Computed values

PET-MAD-S 1.6 (machine-learned potential) run on InGa₂P₃ (indium gallium phosphide) (space group No. 36) finished: volume = 22.0 Å³ per atom
N12 run on B1 Ga2 N2 P1 (space group No. 44), uniaxial strain ε = +1% along [001] finished: volume = 11.4 Å³ per atom
DFT (PBEsol) run on TlZnRhI6 (space group P312) finished: volume = 35.7 Å³ per atom
DFT (PBEsol) run on Ge1 Hf1 O7 Si1 Sn1 (space group No. 1) finished: volume = 13.1 Å³ per atom
DFT (PBEsol) run on Al1 In3 N2 P2 (space group No. 38) finished: volume = 18.6 Å³ per atom
DFT-LDA run on Ba-Sr-Zn-Ga compound BaSrZnGa (space group No. 160) finished: volume = 32.6 Å³ per atom
r2SCAN+rVV10 run on Pt-Pd-Cu compound PtPd₂Cu (space group No. 123) finished: volume = 14.0 Å³ per atom
WC run on MgCdS₂ (magnesium cadmium sulfide) (space group No. 160), uniaxial strain ε = +0.5% along [0001] finished: volume = 24.0 Å³ per atom
rev-vdW-DF2 run on At2 Zn1 (space group No. 164) finished: volume = 36.3 Å³ per atom
HSE12 run on PdNi2Al (space group P4/mmm), at 2.5 GPa (remark: doubtful: the cell isn't fully relaxed) finished: volume = 12.6 Å³ per atom
PET-OMAD-S (machine-learned potential) run on Ta₂NbN₃ (tantalum niobium nitride) (space group No. 8) finished: volume = 10.6 Å³ per atom
r2SCAN meta-GGA run on Rb-Sr-In compound Rb₂SrIn (space group No. 123) finished: volume = 57.0 Å³ per atom
MACE-MPA-0 (machine-learned potential) run on Ti-Mn-Al-Ga compound Ti₂Mn₂Al₃Ga (space group No. 107) finished: volume = 14.8 Å³ per atom
DFT (PBEsol) run on rhombohedral KNbO3 (space group R3m) finished: volume = 12.8 Å³ per atom [measured: KNbO3 (P4mm): volume 12.98 Å³/atom (diffraction)]
r2SCAN meta-GGA run on Au2 Ge1 Hg1 Te4 (space group No. 121) finished: volume = 31.7 Å³ per atom
r2SCAN meta-GGA run on Cu2GeS2Se (space group Imm2) finished: volume = 19.3 Å³ per atom
HSE06 hybrid DFT run on Ac1 H1 Na1 Sb1 (space group No. 187), uniaxial strain ε = +1% along [0001] finished: volume = 23.7 Å³ per atom
HSE06 hybrid DFT run on ZnIn2SnN4 (space group I-42m) finished: volume = 14.5 Å³ per atom
HISS run on Cd5 Mg1 S4 Se2 (space group No. 164) finished: volume = 20.5 Å³ per atom
r2SCANh run on Cu₂ZnGa₂Se₅ (copper zinc gallium selenide) (space group No. 8) finished: volume = 22.0 Å³ per atom
r2SCAN-L run on CrWMo2Pt8 (space group I4/mmm) finished: volume = 15.3 Å³ per atom
r2SCAN meta-GGA run on YInO₃ (yttrium indium oxide) (space group No. 161) finished: volume = 13.6 Å³ per atom [measured: YInO3 (P63cm): volume 13.86 Å³/atom (diffraction)]
PBEsol+D3(BJ) run on Hg4 Se1 Te3 (space group No. 215) finished: volume = 32.0 Å³ per atom
DFT (PBEsol) run on Mg3PBr3 (space group Pm-3m) finished: volume = 22.4 Å³ per atom